Formula, Space group, Method, Volume [Å³/atom], lab value
Zr3TiO8, I-42m, MACE-MPA-0 (machine-learned potential), 11.5, -
HfRe2, No. 194, PET-MAD-S 1.6 (machine-learned potential), 17.0, -
GeBi2Te4, No. 160, rev-vdW-DF2, 32.6, GeBi2Te4 (R-3m): volume = 29.61 Å³/atom (diffraction)
HfZr2TiO8, No. 82, DFT-LDA, 10.6, -
ScGaO3, No. 8, DFT (PBE), 11.7, -
BYNO (Ba2YNbO6), No. 225, MACE-MPA-0 (machine-learned potential), 15.7, volume = 14.99 Å³/atom (diffraction)
umangite (Cu3Se2), -, PET-OMAD-S (machine-learned potential), 16.8, volume = 17.54 Å³/atom (diffraction)
Sr2TiSnO6, No. 87, DFT-LDA, 12.2, -
CaPbGe, No. 216, r2SCAN meta-GGA, 30.4, -
SrBiO2Br, No. 63, DFT (PBE), 22.1, volume = 20.88 Å³/atom (diffraction)
Ag4SO, No. 215, r2SCAN meta-GGA, 21.6, -
CsRbHfF6, No. 156, PET-MAD-S 1.6 (machine-learned potential), 18.3, -
TiNbCN, No. 123, PET-OMat-S (machine-learned potential), 10.6, -
IrPtCu, P3m1, DFT (PBE), 14.2, -
CaAgP, No. 189, DFT-LDA, 18.6, volume = 19.93 Å³/atom (diffraction)
MoSeTe, P63mc, DFT-LDA, 22.0, -
Nb2Se3, No. 11, PET-OMat-S (machine-learned potential), 20.9, volume = 20.02 Å³/atom (diffraction)
PdNi2, No. 164, PET-OMat-S (machine-learned potential), 12.5, -
LaYTa2O8, No. 1, DFT (PBE), 12.6, -
ordered Ta0.75Nb0.25N, No. 5, AM05, 10.6, -
Co3RuSi8, No. 221, MACE-MPA-0 (machine-learned potential), 13.5, -
SrLaSi4, No. 13, DFT-LDA, 21.1, -
cubic potassium cadmium fluoride, -, r2SCAN meta-GGA, 17.0, KCdF3 (Pnma): volume = 16.13 Å³/atom (diffraction)
Zn2SnSiN4, No. 7, WC, 11.9, -
zinc-blende Si0.5Ge0.5, -, DFT (PBEsol), 21.3, -
Zn3S2Se, R3, Stillinger-Weber (force field), 21.0, -
InGa2AlSb4, No. 8, DFT-LDA, 29.1, -
lithium iron arsenide (LiFeAs), No. 129, PET-OMat-S (machine-learned potential), 14.5, "volume = 14.94 Å³/atom (100 K, diffraction)"
Ga3PAs2, Imm2, MACE-MPA-0 (machine-learned potential), 22.6, -
LaAgO2, No. 166, SevenNet-l3i5 (machine-learned potential), 19.8, -
CsK2GaCl6, No. 225, DFT (PBEsol), 33.1, -
CaCdSn4Cu2O8, No. 107, DFT-LDA, 14.2, -